Computed values

With PET-OMat-S+D3(BJ) (machine-learned potential), we obtain for beta-SeO2 (-0.8% isotropic strain within the (001) plane) a volume of 14.5 Å³ per atom. When unstrained SeO2 (P42/mbc) is measured, the volume is 14.58 Å³/atom (139 K, diffraction).
Calculations on Al3Cu2La (space group P6/mmm) with LDA yield a density of states within about 0.2 eV of the Fermi level of 0.312 states/eV per atom.